Computed values

Within r2SCAN+rVV10, thallium trifluoride (TlF3) (Pnma, no. 62) is found to have a density of 8.89 g/cm³, an energy above competing phases of -236 meV/atom and a cohesive energy of 3.32 eV/atom. Measurements on TlF3 (Pnma) find a density of 8.65 g/cm³ (298 K).
Eu2Zn2As3 (C2/m) was studied in GGA-PBE, where its energy of formation equals -0.84 eV per atom.
Within r²SCAN, Ba2Mg14Zn3 (R-3m, no. 166) is found to have a density of 2.92 g/cm³, a cohesive energy of 1.81 eV/atom and a states at Fermi level of 0.48 per eV per atom.
Within r²SCAN, rubidium copper trifluoride (RbCuF3) (Pm-3m, no. 221) is found to have an energy of formation of -2.34 eV per atom.
Within r2SCAN+U, with Eu²⁺ and U = 5 eV, EuIrSn2 (Cmcm) is found to have a position of the lowest empty 4f level by r2SCAN+U of 8.9 eV and a position of the highest filled 4f level by r2SCAN+U of -1.5 eV.
Within r²SCAN, RbTaN2 (I-42d, no. 122) is found to have a net moment of 0.00 μB per atom.
Ba8Ni (I-4m2) was studied in r²SCAN, where its density equals 3.57 g/cm³, its cohesive energy equals 2.31 eV/atom and its states at Fermi level equals 0.63 per eV per atom.
Within r2SCAN+rVV10, RbTiO2F (P4/mmm) is found to have a density of 4.84 g/cm³, an energy above competing phases of 154 meV/atom and a cohesive energy of 5.53 eV/atom.
Within r2SCAN+rVV10, potassium hexachloroplumbate (K2PbCl6) (P21/c, no. 14) is found to have a net moment of 0.00 μB per atom.
Within r²SCAN, NaRuIrO6 (P312, no. 149) is found to have a largest atomic moment of 1.18 μB, a magnetisation of 0.00 T and a lead of parallel spins over the best other order of -127 meV per magnetic atom.
Within r²SCAN, IrCuB (Fddd) is found to have a density of 12.37 g/cm³, an energy above competing phases of 14 meV/atom, a cohesive energy of 5.94 eV/atom and a states at Fermi level of 0.19 per eV per atom.
Within r²SCAN, Rb2BeCo2Se4 (P42/nnm, no. 134) is found to have a volume of 25.2 Å³ per atom.
Rb2O3(ClO4) (Pmn21, no. 31) was studied in r²SCAN (remark: the magnetic order is undecided), where its largest atomic moment equals 0.29 μB, its magnetisation equals 0.06 T and its lead of parallel spins over the best other order equals 0.0 meV per magnetic atom.
NaAlS2 (I-42d, no. 122) was studied in HISS, where its theoretical band gap by HISS equals 5.37 eV and its theoretical excess of the least direct gap over the band gap by HISS equals 0.00 eV.
SrMg2Br6 (R-3, no. 148) was studied in HSE06+D3, where its energy of formation equals -1.87 eV per atom.
Within r²SCAN, K2NaAlP2 (Ibam, no. 72) is found to have a volume of 25.2 Å³ per atom.
Na2CuP (P63/mmc) was studied in r2SCAN+rVV10, where its energy of formation equals -0.33 eV per atom.
Within r2SCAN+rVV10, Cs2MnCrS4 (C2) is found to have a density of 3.50 g/cm³, an energy above competing phases of 37 meV/atom and a cohesive energy of 3.84 eV/atom.
LiSrAsO4 (I-4, no. 82) was studied in r²SCAN, where its net moment equals 0.00 μB per atom.
Within GGA-PBE, Y2Rh2Sn (P4/mbm, no. 127) is found to have a net moment of 0.00 μB per atom.
KZnP (P63/mmc, no. 194) was studied in HSE, where its theoretical least direct gap equals 1.67 eV.
Within r2SCAN+U+rVV10, CaFeO2 (P-421m, no. 113) is found to have a theoretical least direct gap of 2.27 eV.
PdSb2O6 (P42/mnm, no. 136) was studied in r²SCAN, where its largest atomic moment equals 1.27 μB, its magnetisation equals 0.00 T and its lead of parallel spins over the best other order equals -41 meV per magnetic atom.
Within r2SCAN+rVV10, orthorhombic silver difluoride is found to have a volume of 13.6 Å³ per atom. Measurements on AgF2 (Pbca) find a volume of 13.80 Å³/atom (diffraction).
CsAuO2 (Pnma, no. 62) was studied in GGA-PBE, where its theoretical least direct gap equals 1.81 eV.
Within r2SCAN+rVV10, NbAsTe (Immm, no. 71) is found to have a bulk modulus of 101 GPa.
Within GGA-PBE, CsKPt2Te4 (Cm) is found to have a density of 6.15 g/cm³, an energy above competing phases of 69 meV/atom and a cohesive energy of 3.40 eV/atom.
Fe3Ti3O10 (Cm, no. 8) was studied in r2SCAN+U, where its largest atomic moment equals 3.86 μB, its magnetisation equals 0.00 T and its lead of parallel spins over the best other order equals -116 meV per magnetic atom.
Within r²SCAN, La2Pt4InPb (P-3m1, no. 164) is found to have a net moment of 0.00 μB per atom.
manganese dibromide (MnBr2) (C2/m, no. 12) was studied in r2SCAN+U (remark: the magnetic order is undecided), where its largest atomic moment equals 4.58 μB, its magnetisation equals 0.42 T and its lead of parallel spins over the best other order equals -11 meV per magnetic atom. Experiment gives MnBr2 (CdI2 type, P-3m1) an ordered moment of 5 μB (for Mn).
Within r²SCAN, NbMoB (Cmcm, no. 63) is found to have a volume of 12.9 Å³ per atom.
Within r2SCAN+rVV10, CoNiSn (P63/mmc, no. 194) is found to have a density of 9.63 g/cm³, a cohesive energy of 4.35 eV/atom and a states at Fermi level of 0.64 per eV per atom.